At the r²SCAN level, orthorhombic CFN2Sc (No. 47) shows a ρ of 2.42 g/cm^3, an energy relative to the most stable decomposition products of 20 meV per atom and a cohesive energy (E_coh) of 6.17 eV/atom.
According to r²SCAN, LiPdAs (F-43m) has a cell volume per atom of 17 Å3/atom.
At the linear response in PBEsol level, orthorhombic ScSi2Zr (No. 38) shows a total EPC strength of 0.19.
At the r2SCAN+rVV10 level, orthorhombic Se4SnSrZn (No. 40) shows a ρ of 5.03 g/cm^3, an energy relative to the most stable decomposition products of 14 meV per atom and a cohesive energy (E_coh) of 3.65 eV/atom. When Se4SnSrZn (orthorhombic) is measured, the density is 5.009 g/cm³ (X-ray density).
According to HSE06, trigonal In2O3 (indium sesquioxide) (No. 164) has a calculated bandgap energy of 2.2 eV. Experiment gives In2O3 (Ia-3) a band gap of 2.72 eV (single crystal, indirect, optical absorption).
At the PBEsol level, cubic In2LiMg (No. 216) shows a cell volume per atom of 22 Å3/atom.
At the r²SCAN level, rhombohedral Bi2ITe (No. 166) shows a localized surface plasmon resonance quality factor −ε1/ε2 at 633 nm of 0.00, a reflectivity at 633 nm of 47 % and a visible light transmittance of a film 10 nm thick of 19 %.
According to r2SCAN+rVV10, for the best-conducting or the mean polarisation, rhombohedral Hf2N3Sn (No. 166) has an Epl of the lowest plasmon mode (best-conducting or average polarization) of 8.90 eV.
According to r2SCAN+rVV10, monoclinic Cs2S2Se3 (No. 8) has an E_f of -0.7 eV/atom.
According to r2SCAN+rVV10, tetragonal GeTe2 (germanium ditelluride) (No. 122) has an E_f of 0.0 eV/atom.
According to r²SCAN, trigonal Ba3Cu11Mg4 (No. 164) has a maximum atomic magnetic moment μ_max of 0.07 Bohr magnetons, a saturation magnetization of 0.02 T and a Fermi-level spin polarization magnitude of 4 %.
According to r2SCAN+D4, cubic IScTe (No. 216) has an E_f of -1.4 eV/atom.
According to r²SCAN, hexagonal CuPt (No. 194) has a net magnetization of 0.0 μB per atom.
At the r²SCAN level, C15 LuRh2 shows a spectral bandwidth of optical hyperbolicity of 0.00 eV, a CIE 1976 a,b chroma of 4, a CIE L* of 83, a CIELAB a* of 3, a color coordinate b* of 3 and a smallest principal plasma frequency ħω_p of 3.84 eV.
According to r²SCAN, hexagonal Ca2Os3Re (No. 194) has a cell volume per atom of 18 Å3/atom.
According to r²SCAN, CdS4Y2 thiospinel has an E_f of -2.0 eV/atom.
According to r2SCAN+rVV10, LaBO3 (Pnma) has a ρ of 5.37 g/cm^3, an energy relative to the most stable decomposition products of -74 meV per atom and a cohesive energy (E_coh) of 7.21 eV/atom. As measured, LaBO3 (high-temperature monoclinic, P21/m) has a density of 5.06 g/cm³ (directly measured density).
At the HSE06 level, NbBr2F2 (Immm) shows a calculated bandgap energy of 2.9 eV.
At the r2SCAN, averaged at 300 K level, NaCl-type lanthanum phosphide shows an average hole effective mass of 0.379 m_e.
According to DD-r2SCANH with spin-orbit coupling, NaAuF4 (I4/mcm) has a calculated bandgap energy of 7.0 eV.
According to r2SCAN+rVV10, for the best-conducting or the mean polarisation, orthorhombic Cu4HgTe4 (No. 71) has an Epl of the lowest plasmon mode (best-conducting or average polarization) of 15.63 eV.
According to r2SCAN+rVV10, cubic AgCl6Cs2Y (No. 225) has a cell volume per atom of 30 Å3/atom.
According to optB86b-vdW, monoclinic AsS2Sb2 (No. 12) has a cell volume per atom of 24 Å3/atom. Measurements on it find a volume of 24.04 Å³/atom (diffraction).
At the r²SCAN level, Li5OBr3 (Immm) shows an optical dielectric constant of 3.20, a lowest optical phonon frequency at Γ of 45 cm^-1, a wavenumber of the highest vibrational mode at the Brillouin zone center with TO–LO splitting of 588 cm^-1 and a mean wavenumber of the polar vibrational modes of 72 cm^-1.